Simulation summary

[PBEsol] antiperovskite AlLa3N (Pm-3m, #221), (110) slab: work function = 2.2 eV
[r2SCAN+rVV10] Ga2Zn3Se6 (P3m1, #156): net magnetic moment μ = 0.0 μB per atom
[r2SCAN+U] Sr4Ti5Si4O22 (C2/m): calculated energy band gap = 2.5 eV
[r2SCAN+rVV10] Ag16CuZn7Sn8Te8S24 (Cm): mean atomic volume = 24 Å³ per atom
[r2SCAN+rVV10] Ga4SnSb2Te (I-4): heat of formation = -0.2 eV per atom
[r2SCAN] Sn3Au8Sr3 (Pnnm, #58): elastic shear modulus = 23 GPa, modulus of elasticity = 61 GPa
[r2SCAN+rVV10, against HSE06's band edges] tetradymite-type Bi2Te2Se (R-3m), interstitial N: donor level below the CBM = 0.42 eV, defect acceptor level above the valence band edge = 0.29 eV, depth of the deepest CTL from the closest band edge = 0.29 eV
[RPBE] Ru2YSi2 (I4/mmm, #139), (001) slab: adsorption energy of intact H2 (RPBE) = -0.08 eV
[r2SCAN] thortveitite (Sc2Si2O7) (C2/m): elastic shear modulus = 78 GPa, modulus of elasticity = 204 GPa [observed: Young's modulus = 229 GPa (beta (type C), ceramic, 300 K, nanoindentation)]
[r2SCAN+U+rVV10] CrVO3 (R3c), (01-12) surface: specific surface energy = 1.8 J/m^2
[r2SCAN] PbCu2Tm2 (P4/mbm, #127), (201) slab, slab: large: r2SCAN-calculated adsorption energy E_ads for H2O = -1.01 eV, r2SCAN-calculated adsorption energy E_ads for NH3 = -1.18 eV, r²SCAN relative adsorption energy ΔΔE_ads(H2O − NH3) = 0.17 eV
[HISS] Ga3SiCN3 (Pm, #6): calculated HISS band gap = 4.65 eV, calculated difference between the lowest direct and fundamental band gaps (E_dir − E_g) in HISS = 0.00 eV
[HSE06] CdMg2O3 (Cmc2_1, #36): calculated minimum direct energy gap = 3.55 eV, density = 4.42 g/cc, decomposition energy (negative if stable) = 62 meV/atom
[r2SCAN] Mn4N3 (I4/mmm, #139), (100) slab: work function = 3.5 eV
[HSE06] In2Ba3O5F2 (I4/mmm, #139): calculated minimum direct energy gap = 4.41 eV
[r2SCAN+D4] Sb2Te3 (C2/m, #12): density = 6.15 g/cc, decomposition energy (negative if stable) = 35 meV/atom [observed: Sb2Te3 (rhombohedral, R-3m): density = 6.5 g/cm³]